First-principles data

Y₂Cu₃Al₅ (Ibam) | DFT-r2SCAN | volume: 17.5 Å³/atom
BiGaO₃ (R3̄) | r2SCAN+rVV10 | volume: 14.5 Å³/atom
Na₃TiP₃O₉N (P1) | r2SCAN+U | volume: 12.7 Å³/atom [measured: Na3TiP3O9N (P213): volume 12.60 Å³/atom (298 K, diffraction)]
Fe17InO24 (Imm2) | r2SCAN+U | volume: 10.9 Å³/atom
Mg₅Ir₂AgIn₂ (P4/mbm) | DFT-r2SCAN | volume: 18.9 Å³/atom
Fr₃(B₁₂H₁₂)Cl (R3̄m) | DFT-r2SCAN | volume: 13.7 Å³/atom
K₃CeBi₂S₆ (C2/m) | r2SCAN+rVV10 | volume: 27.2 Å³/atom
ZrGaAl₂ (I4/mmm) | DFT-r2SCAN | volume: 17.4 Å³/atom
C31H41ClCuN5O (P1) | r2SCAN+rVV10 | volume: 8.9 Å³/atom
Cs₂CaEuBi₂ (P4̄m2) | r2SCAN+rVV10 | volume: 45.9 Å³/atom
CoIr3 (Imm2) | DFT-r2SCAN | volume: 13.6 Å³/atom
KGeVSe₃ (P2₁/m) | r2SCAN+rVV10 | volume: 25.0 Å³/atom
KNa₂ScI₆ (R3) | r2SCAN+rVV10 | volume: 38.7 Å³/atom
AgSeF₅ (Pnma) | r2SCAN+rVV10 | volume: 13.5 Å³/atom
RbHCl2 (R-3m) | r2SCAN+rVV10 | volume: 33.8 Å³/atom
La₃Pd₆Al₂ (Im3̄m) | DFT-r2SCAN | volume: 20.6 Å³/atom
Sr₄Mg₃Zn₂ (C2/m) | DFT-r2SCAN | volume: 33.4 Å³/atom
C7H18Br2N4OPdS (P-1) | r2SCAN+rVV10 | volume: 10.0 Å³/atom
ScPt2 (I41/amd) | DFT-r2SCAN | volume: 16.3 Å³/atom
TlAgCd₂F₈ (Pmmm) | DFT-r2SCAN | volume: 13.6 Å³/atom
CsCl-type YbIr | DFT-r2SCAN | volume: 18.9 Å³/atom [measured: volume 18.73 Å³/atom (diffraction)]
Rb₂RuBrCl₅ (I4mm) | r2SCAN+rVV10 | volume: 27.1 Å³/atom
C2H8AsNO6 (P21/c) | r2SCAN+rVV10 | volume: 8.8 Å³/atom [measured: volume 9.17 Å³/atom (293 K, diffraction)]
AuZn₃Ga (P2₁) | DFT-r2SCAN | volume: 16.0 Å³/atom